Calculated properties

LaMnNbO6 in P312 by MS0 => total magnetic moment per atom 0.33 μB/atom
AuCoNa2O4 in Pm by mBEEF => total magnetic moment per atom 0.00 μB/atom
Y2TiNbGe2 in P-4m2 by LAK => total magnetic moment per atom 0.00 μB/atom
Cs3CuF6 in P-1 by PBEsol+U => total magnetic moment per atom 0.20 μB/atom
FeI4 in Cmmm by SCAN+rVV10 => total magnetic moment per atom 0.00 μB/atom
Cs2F5Ni in P4/mmm, -2.4% uniaxial strain parallel to [001] by PBEsol+U => total magnetic moment per atom 0.00 μB/atom
C4CrSiTi2 in P3m1 by r²SCAN => total magnetic moment per atom 0.25 μB/atom
Fe2RhAu in C2/m by r²SCAN => total magnetic moment per atom 1.81 μB/atom
Co4CuAgAl4 in Pm by optB86b-vdW => total magnetic moment per atom 0.28 μB/atom
Ag2GeMnS4 in I-4 by LDA => total magnetic moment per atom 0.00 μB/atom
FeOPdTe in P4/nmm, -1.5% [110] uniaxial strain, lateral dimensions fixed by GGA-PBEsol => total magnetic moment per atom 0.76 μB/atom
Co4Pt in I4/m by GAM => total magnetic moment per atom 1.56 μB/atom
Sr2RuHgO6 in C2/m by GGA-PBEsol => total magnetic moment per atom 0.20 μB/atom
YCrF6 in R-3 by TM => total magnetic moment per atom 0.38 μB/atom
Ca2CoNiP4Pt2 in C222 by r2SCAN+rVV10 => total magnetic moment per atom 0.18 μB/atom
Ba2Mn2O8Sr in R-3m by PBEsol+SOC => total magnetic moment per atom 0.31 μB/atom
O3RuSr in I4/mcm by AM05 => total magnetic moment per atom 0.32 μB/atom; vs experiment: O3RuSr (GdFeO3-type orthorhombic perovskite, Pnma): saturation moment per atom 0.32 μB (approximate)
CrSnO2 in P63/mmc by LDA (VWN) => total magnetic moment per atom 0.73 μB/atom
Mg3O4V in P2/c, biaxial ε∥ = -3.6%, (100) plane by r²SCAN => total magnetic moment per atom 0.00 μB/atom
AlNi2Pd in P4/mmm, -1.5% uniaxial strain parallel to [001] by WC => total magnetic moment per atom 0.10 μB/atom
full-Heusler Co2GeMn, +1.6% [111] uniaxial strain, lateral dimensions fixed by HSE => total magnetic moment per atom 1.43 μB/atom; vs experiment: unstrained Co2GeMn (Fm-3m): saturation moment per atom 1.267 μB (5 K, SQUID magnetometry)
CaF6Mn in R-3m, same cell size and shape as SrMnF6 by vdW-DF-C09 => total magnetic moment per atom 0.38 μB/atom
B2 ZnMn in Pm-3m by r2SCAN+SOC => total magnetic moment per atom 1.88 μB/atom
C6Si5V in P3m1 by PBEsol+SOC => total magnetic moment per atom 0.06 μB/atom
RhO2F6 in P-1, at 4 GPa by HISS => total magnetic moment per atom 0.11 μB/atom
MgO2V in C2/m, +1% uniaxial strain parallel to [100] by LC-ωPBE => total magnetic moment per atom 0.00 μB/atom
MnS6V2 in C2/m by rev-vdW-DF2 => total magnetic moment per atom 0.10 μB/atom
FeO4Ta in I-4m2, biaxial ε∥ = -1.2%, (001) plane by r2SCAN+rVV10 => total magnetic moment per atom 0.00 μB/atom
FeNaO6Pb2 in R3 by r2SCAN+rVV10 => total magnetic moment per atom 0.30 μB/atom
Fe3Sn2Pb in P-6m2 by GGA-PBEsol => total magnetic moment per atom 0.95 μB/atom
cubic perovskite SrFeO3 in Pm-3m, +4.5% uniaxial strain along [001] by LDA+U => total magnetic moment per atom 0.83 μB/atom; vs experiment: unstrained SrFeO3 (Pm-3m): saturation moment per atom 0.7 μB (in a saturating field, 4 K, pulsed-field magnetization along [111])
FeKO3 in R3 by M05-2X => total magnetic moment per atom 0.00 μB/atom